Calculated properties

Compound & Space group & Case & Method & Remark & Result & measured \\
\hline
GaInSSe & R3m, #160 & substitutional chlorine impurity at the sulfur site (Cl$_{S}$) (next to 3 In), substituted fraction x = 1/8 & DFT (LDA) & doubtful: it includes the strain energy of another functional's geometry & energy of substitution 0.50 eV & - \\
CsCl-type ClK(110) surface & - & t$_{film}$ = 13.2 Å & r²SCAN+D4 & - & ionisation energy 5.84 eV & ClK (Fm-3m): ionisation energy 8.72 eV (photoelectric threshold) \\
MgNi & Pm$\bar{3}$m, #221 & substitutional platinum impurity at the nickel site (Pt$_{Ni}$), substituted fraction x = 1/16 & DFT-PBEsol & - & energy of substitution -1.45 eV & - \\
ordered Ga$_{0.6}$Al$_{0.4}$P(11$\bar{2}$0) surface & R3m, #160 & t$_{film}$ = 7.8 Å & DFT-PBE & - & ⟨d$_{NN}$⟩ 2.354 Å; separation of the film's two opposite outermost atomic planes 6.274 Å; closest atom–atom distance 2.341 Å & - \\
SnGeSeTe & R3m & (11-20) surface, 8.3 Å film & HSE03 & - & calculated E$_g$ (direct) 0.980 eV & - \\
CoSiV(110) surface & F$\bar{4}$3m, #216 & t$_{film}$ = 3.8 Å & DFT (LDA) & - & calculated band gap E$_g$ 0.00 eV & - \\
Al$_2$As$_3$B & P3m1, #156 & substitutional germanium impurity at the boron site (Ge$_{B}$) (site 2 of 2), substituted fraction x = 1/6 & r²SCANh & doubtful & cell spin magnetic moment 1 μ_B & - \\
HfZr2N3 & P-3m1 & (10-10) surface, 5.5 Å film & DFT-PBEsol & - & WF 3.80 eV & - \\
N$_3$Ti$_2$Zr(10$\bar{1}$0) surface & P$\bar{3}$m1, #164 & t$_{film}$ = 5.3 Å & PET-MAD-S 1.6 (machine-learned potential) & - & surface formation energy 2.90 J m-2 & - \\
Al$_2$NiRu(110) surface & P4/mmm, #123 & t$_{film}$ = 6.3 Å & DFT-r2SCAN & - & WF 4.83 eV & - \\
Nb$_3$S$_4$ & P6$_3$/m, #176 & neutral helium in an interstitial position (He$_{i}$), 28 atoms/cell & r²SCAN+SOC & - & N(E) within ~0.4 eV of E$_F$ 0.400 states/eV per atom & - \\
PdPtSi & Pm, #6 & - & DFT-r2SCAN & - & N(E) within ~0.4 eV of E$_F$ 0.184 states/eV per atom & - \\
VO2 & Pnma & (001) surface, 12.6 Å film & DFT-PBEsol & - & largest local spin magnetic moment μ$_{spin}$ 1.124 μ_B & - \\
baddeleyite-type HfO$_2$(010) surface & - & t$_{film}$ = 5.2 Å & DFT-PBEsol & - & calculated band gap E$_g$ 2.00 eV & bulk HfO2 (monoclinic, P21/c): band gap 5.8 eV \\
rutile GeO$_2$(001) surface & - & t$_{film}$ = 4.4 Å & MS2 & - & ionisation energy 7.26 eV & - \\
Al$_{18}$Ta$_4$TiW & Cmmm, #65 & - & DFT-PBE & - & atomic volume 15.7 Å³ per atom & - \\
InGa2N3 & Imm2 & (010) surface, 5.0 Å film & DFT-PBE & - & electron affinity (EA) 4.78 eV & - \\
M'-type O$_4$TaY(010) surface & - & t$_{film}$ = 5.5 Å & PBE0@PBE & - & calculated E$_g$ (direct) 7.317 eV & bulk O4TaY (C2/c): band gap 5.0 eV (transmittance) \\
ordered GaP$_{0.5}$As$_{0.5}$(100) surface & Pmn2$_1$, #31 & t$_{film}$ = 5.9 Å & DFT-PBEsol & - & ionisation energy 5.20 eV & - \\
rhombohedral GeSe(11$\bar{2}$0) surface & - & t$_{film}$ = 7.8 Å & MACE-MPA-0 (machine-learned potential) & - & surface formation energy 0.15 J m-2 & - \\
ordered Ta$_{0.5}$Nb$_{0.5}$Al$_3$ & C2/m, #12 & neutral vacancy on the aluminum sublattice (V$_{Al}$) (next to 8 Al, 2 Nb and 2 Ta), relative to the pure elements, supercell of 24 atoms & PET-MAD-S 1.6 (machine-learned potential) & - & formation energy 2.02 eV & - \\
GeNiPdSi & Pmn2$_1$, #31 & - & DFT-PBE & - & atomic volume 14.5 Å³ per atom & - \\
PbSr(010) surface & Cmcm, #63 & t$_{film}$ = 12.4 Å & DFT-PBE & - & N(E) within ~0.2 eV of E$_F$ 0.421 states/eV per atom & - \\
Ga$_2$InN$_6$Sc$_3$ & P3m1, #156 & - & DFT-PBEsol & doubtful & ⟨ε$_∞$⟩ 6.846 & - \\
MoVS2Te2 & P-6m2 & - & DFT (LDA) & - & N(E) within ~0.4 eV of E$_F$ 0.547 states/eV per atom; spin polarization near E$_F$ -7.90 %; largest local spin magnetic moment μ$_{spin}$ 0.338 μ_B & - \\
ordered In$_{0.25}$Al$_{0.75}$As & R3m, #160 & neutral indium antisite on the aluminum site (In$_{Al}$) (site 3 of 3), 32 atoms/cell & HSE06@PBE & - & calculated largest spacing between adjacent energy levels near the Fermi level 1.451 eV; calculated highest occupied to lowest unoccupied eigenvalue gap 1.451 eV & - \\
HfSnO4 & I41md & (110) surface, 4.8 Å film & DFT-r2SCAN & - & ionisation energy 8.09 eV & - \\
HgSe$_3$TeZn$_3$ & Cm, #8 & - & revPBE & - & conduction-band effective mass 0.06 mₑ & - \\
F$_4$MnNi & Cmmm, #65 & - & DFT-PBEsol & - & largest local spin magnetic moment μ$_{spin}$ 3.999 μ_B & - \\
GaAl5PSb2As3 & Pm & - & DFT-PBE & - & atomic volume 25.2 Å³ per atom & - \\
bct C(101) surface & I4/mmm, #139 & film thickness: 8.6 Å, termination: H & DFT-PBE & doubtful: it includes the strain energy of another functional's geometry & surface energy γ relative to the bulk crystal and gas-phase H$_2$ -0.668 J m-2 & - \\
TaCrAlC & P-3m1 & - & MS2 & doubtful: it includes the strain energy of another functional's geometry & E$_f$ -0.24 eV per atom & - \\